DFT results

formula & symmetry & case & method & result & measured \\
\hline
Ni$_3$Sn$_2$ & #62 & -1% (001) biaxial strain & DFT-PBEsol & lattice constant a 6.989 Å; lattice constant b 5.096 Å; lattice constant c 8.139 Å; density 9.475 g/cm³; mean distance to the nearest neighbour 2.498 Å; shortest distance from Ni to its first shell of neighbours 2.459 Å & Ni3Sn2 (Pnma): a = 7.121, b = 5.193, c = 8.145 Å (powder XRD, on the paper's own axes) \\
Ga$_2$AlBAs$_4$ & #6 & P = 6 GPa & DFT-PBE & lattice constant a 5.453 Å; lattice constant b 3.779 Å; lattice constant c 7.637 Å; density 5.032 g/cm³; mean distance to the nearest neighbour 2.250 Å; shortest distance from B to its first shell of neighbours 2.074 Å & - \\
ordered Ga$_{0.75}$Al$_{0.25}$P & #156 & uniaxial strain ε = +2% along [0001] & DFT-PBEsol & lattice constant a 3.826 Å; lattice constant c 12.90 Å; density 3.656 g/cm³; mean distance to the nearest neighbour 2.360 Å; shortest distance from P to its first shell of neighbours 2.358 Å; longest distance from P to its first shell of neighbours 2.405 Å & - \\
Ga5P2As3 & Cm & +4.5% uniaxial strain along [100] & DFT-PBEsol & lattice constant a 13.64 Å; lattice constant b 3.923 Å; lattice constant c 9.708 Å; density 4.752 g/cm³; mean distance to the nearest neighbour 2.406 Å; shortest distance from P to its first shell of neighbours 2.375 Å & - \\
rhombohedral indium oxide & - & - & DFT-PBEsol & lattice constant a 5.501 Å; lattice constant c 14.50 Å; density 7.280 g/cm³; mean distance to the nearest neighbour 2.125 Å & a = 5.483, c = 14.493 Å (powder XRD), density 7.3115 g/cm³ (α, corundum) \\
NaSbF4 & R-3m & - & DFT-r2SCAN & lattice constant a 3.996 Å; lattice constant c 18.27 Å; density 4.352 g/cm³; mean distance to the nearest neighbour 2.275 Å & NaSbF4 (P21/c): density 3.85 g/cm³ (calculated from measured unit cell, X-ray cell) \\
Ta3W2C5 & Immm & +0.5% biaxial strain in the (001) plane & DFT-PBE & lattice constant a 3.143 Å; lattice constant b 4.456 Å; lattice constant c 15.68 Å; density 14.68 g/cm³; mean distance to the nearest neighbour 2.211 Å; shortest distance from W to its first shell of neighbours 2.202 Å & - \\
SnSi$_2$O$_6$ & #21 & - & DFT (LDA) & lattice constant a 5.155 Å; lattice constant b 9.431 Å; lattice constant c 5.818 Å; density 3.181 g/cm³; mean distance to the nearest neighbour 1.635 Å; shortest distance from O to its first shell of neighbours 1.597 Å & - \\
TaWC & #12 & -3.6% (001) biaxial strain & DFT-PBE & lattice constant a 10.57 Å; lattice constant b 2.980 Å; lattice constant c 5.401 Å; density 16.49 g/cm³; mean distance to the nearest neighbour 2.103 Å; shortest distance from W to its first shell of neighbours 2.089 Å & - \\
ordered Ca$_3$AsCl$_{1.5}$Br$_{1.5}$ & #47 & - & DFT-PBEsol & lattice constant a 5.723 Å; lattice constant b 5.836 Å; lattice constant c 11.56 Å; density 3.167 g/cm³; mean distance to the nearest neighbour 2.865 Å & - \\
Cs$_6$OCl$_4$ & #167 & - & DFT-PBEsol & lattice constant a 13.13 Å; lattice constant c 16.52 Å; density 3.861 g/cm³; mean distance to the nearest neighbour 3.052 Å; shortest distance from Cl to its first shell of neighbours 3.387 Å; longest distance from Cl to its first shell of neighbours 3.774 Å & a = 13.247, c = 16.58 Å (diffraction) \\
NbVCSn & P3m1 & at 12 GPa & DFT-PBE & lattice constant a 3.114 Å; lattice constant c 15.26 Å; density 7.117 g/cm³; mean distance to the nearest neighbour 2.203 Å; mean distance from the Nb site to its first shell of neighbours 2.611 Å & - \\
ordered In$_{0.2}$Ga$_{0.4}$Al$_{0.4}$Sb & #44 & +1% (100) biaxial strain & DFT-PBEsol & lattice constant a 4.371 Å; lattice constant b 4.445 Å; lattice constant c 31.35 Å; density 5.000 g/cm³; mean distance to the nearest neighbour 2.688 Å; shortest distance from Sb to its first shell of neighbours 2.663 Å & - \\
Fe$_5$Ni & #12 & uniaxial strain ε = +1.2% along [010] & DFT-PBEsol & lattice constant a 8.811 Å; lattice constant b 2.873 Å; lattice constant c 5.545 Å; density 8.427 g/cm³; mean distance to the nearest neighbour 2.430 Å; shortest distance from Fe to its first shell of neighbours 2.429 Å & - \\
ordered Cd$_{0.5}$Zn$_{0.5}$Te & #160 & -0.75% (0001) biaxial strain & DFT (LDA) & lattice constant a 4.344 Å; lattice constant c 21.71 Å; density 6.080 g/cm³; mean distance to the nearest neighbour 2.638 Å; shortest distance from Cd to its first shell of neighbours 2.732 Å; longest distance from Cd to its first shell of neighbours 2.759 Å & - \\
wurtzite cadmium telluride & - & wurtzite input cell & DFT-PBE & lattice constant a 4.675 Å; lattice constant c 7.665 Å; density 5.494 g/cm³; mean distance to the nearest neighbour 2.865 Å; shortest distance from Cd to another atom 2.865 Å & a = 4.57, c = 7.47 Å (hexagonal), density 5.9 g/cm³ (wurtzite, 300 K) \\